Calculated properties

We ran DFT (PBEsol) on RhRu5 in P-6m2 and found that its V/N is 13.4 Å³ per atom. When zinc-blende AlAs in F-43m is calculated with DFT-LDA, the V/N is 22.4 Å³ per atom. Measurements on it find a volume of 22.67 Å³/atom (diffraction). We ran HSE06 hybrid DFT on tetragonal scandium indium nitride ScInN2 in P-4m2 and found that its calculated direct band gap is 3.031 eV. We ran PET-OMAD-S (machine-learned potential) on tetragonal gallium aluminum nitride GaAlN2 in P4/mmm and found that its second-order elastic constant C44 is 235.6 GPa, its Poisson's ratio (Voigt–Reuss–Hill average) is 0.201, its longitudinal sound velocity v_l (polycrystalline) is 8.852 km s⁻¹, its v_t (polycrystal) is 5.415 km s⁻¹ and its θ_D from the mean sound velocity is 859.8 K. When the indium nitride InN (pressure: 4.5 GPa) is calculated with DFT (PBEsol), the second-order elastic constant C44 is 46.60 GPa, the Poisson's ratio (Voigt–Reuss–Hill average) is 0.350, the longitudinal sound velocity v_l (polycrystalline) is 5.616 km s⁻¹, the v_t (polycrystal) is 2.699 km s⁻¹ and the θ_D from the mean sound velocity is 366.8 K. In the lab, InN (P63mc) shows a C44 of 55 GPa (film, grazing-incidence inelastic x-ray scattering). In the lab, InN (P63mc) at ambient pressure shows a Debye temperature of 674 K (300 K). When Ba-I is calculated with PET-OMAD-S (machine-learned potential), the longitudinal sound velocity v_l (polycrystalline) is 1.883 km s⁻¹, the v_t (polycrystal) is 1.158 km s⁻¹ and the θ_D from the mean sound velocity is 98.22 K. Measurements on it find a longitudinal speed of sound of 2080 m/s (295 K), a transverse speed of sound of 1160 m/s (295 K) and a Debye temperature of 110 K (compiled low-temperature limit). When 2H-SiGe is calculated with DFT (PBEsol), the v_t (polycrystal) is 3.805 km s⁻¹ and the θ_D from the mean sound velocity is 452.7 K. We ran DFT (PBEsol) on rock-salt KI (pressure: 4 GPa) (remark: doubtful: the k-mesh, or the interpolation on it, may be too coarse) and found that its linear CTE α_avg (300 K) is 16.34 ×10⁻⁶ K⁻¹ and its average Grüneisen parameter at 300 K is 1.289. When KI (Fm-3m) at ambient pressure is measured, the linear thermal expansion coefficient is 43 10⁻⁶/K (313 K) and the Grüneisen parameter is 1.63 (298.15 K, thermodynamic). When cubic palladium silicide Pd2Si in Fm-3m is calculated with r2SCAN meta-GGA, the wavenumber of the lowest-lying optical phonon at the Brillouin zone centre (negative if imaginary) is 180.3 cm⁻¹. When fluorite-type SrF2 is calculated with HSE06@PBE, the calculated energy band gap is 9.13 eV. We ran DFT (PBEsol) on trigonal Al2 C1 N1 Ti4 in P-3m1 and found that its electrical resistivity at 300 K is 30.0 μΩ cm. Experiment gives Ti2AlC0.5N0.5 (alloy, 211 MAX phase, P63/mmc) a resistivity of 36 μΩ cm (300 K). We ran GW (G0W0 from PBEsol) on cubic zinc oxide ZnO in F-43m (pressure: 10 GPa) and found that its calculated energy band gap is 2.00 eV. In experiments on ZnO (zinc blende, F-43m) at ambient pressure, the band gap is 3.27 eV. We ran PET-OMat-S+D3(BJ) (machine-learned potential) on 2H-SnS2 and found that its V/N is 22.6 Å³ per atom. We ran GW (G0W0 from PBEsol) on cubic lithium antimonide Li3Sb in Fm-3m (uniaxial ε_[110] = +1.6%, ε_⊥ = 0) and found that its calculated direct band gap is 3.042 eV. In the lab, Li3Sb (Fm-3m) shows a smallest direct gap of 3.1 eV (film, optical). We ran DFT (PBEsol) on rock-salt PbSe in Fm-3m (+3% uniaxial strain along [001]) and found that its strain energy is 9.425 meV per atom and its uniaxial stress (tension positive) is 3.386 GPa. When ZnTe in F-43m (+3% uniaxial strain along [111]) is calculated with GLLB-SC, the effective mass of electrons is 0.10 m_e. Experiment gives unstrained ZnTe (F-43m) an electron mass of 0.13 m_e. When hcp Cd in P63/mmc (pressure: 3 GPa) is calculated with DFT-LDA (remark: without LO-TO splitting), the top zone-centre optical mode is 138 cm⁻¹. We ran PW91 on rock-salt TaC in Fm-3m and found that its V/N is 11.3 Å³ per atom. Experiment gives it a volume of 11.04 Å³/atom (diffraction). When orthorhombic Ge1 O4 Si1 in Cmmm is calculated with MS2, the directionally averaged hole effective mass (harmonic mean) is 1.287 m_e. When trigonal La2 O2 Se1 in P-3m1 is calculated with DFT (PBEsol), the wavenumber of the lowest-lying optical phonon at the Brillouin zone centre (negative if imaginary) is 104.6 cm⁻¹, the direction-averaged lattice contribution to the thermal conductivity at 300 K is 10.43 W/m·K, the lattice thermal conductivity κ_⊥ (normal to c) at 300 K is 11.05 W/m·K, the c-axis component of the lattice thermal conductivity tensor at 300 K is 9.175 W/m·K and the κ_l,avg (300 K, no isotope scattering) is 10.64 W/m·K. When Y3MgTl2 in P-3m1 is calculated with PET-OMAD-S (machine-learned potential), the V/N is 26.0 Å³ per atom. We ran SevenNet-0 (machine-learned potential) on InGaN2 in P-4m2 (-2.4% uniaxial strain along [001]) and found that its strain energy is 2.723 meV per atom and its uniaxial stress (tension positive) is -2.500 GPa. When calcite-type NaNO3 (pressure: 7.5 GPa) is calculated with r2SCAN meta-GGA, the lattice parameter a is 4.935 Å, the unit cell dimension c is 14.73 Å, the ρ is 2.725 g/cm3, the average nearest-neighbour interatomic distance is 1.450 Å, the shortest Na–X distance (X in the first shell) is 2.239 Å and the maximum first-shell Na–neighbour separation r_max is 2.239 Å. Measurements on NaNO3 (nitratine, calcite type, R-3c) at ambient pressure find a = 5.06, c = 16.81 Å. Measurements on NaNO3 (nitratite, R-3c) at ambient pressure find a density of 2.29 g/cm³ (specific gravity). We ran DFT (PBE) on 2H delafossite CuInO2 and found that its V/N is 14.2 Å³ per atom. Experiment gives CuInO2 (R-3m) a volume of 13.60 Å³/atom (diffraction).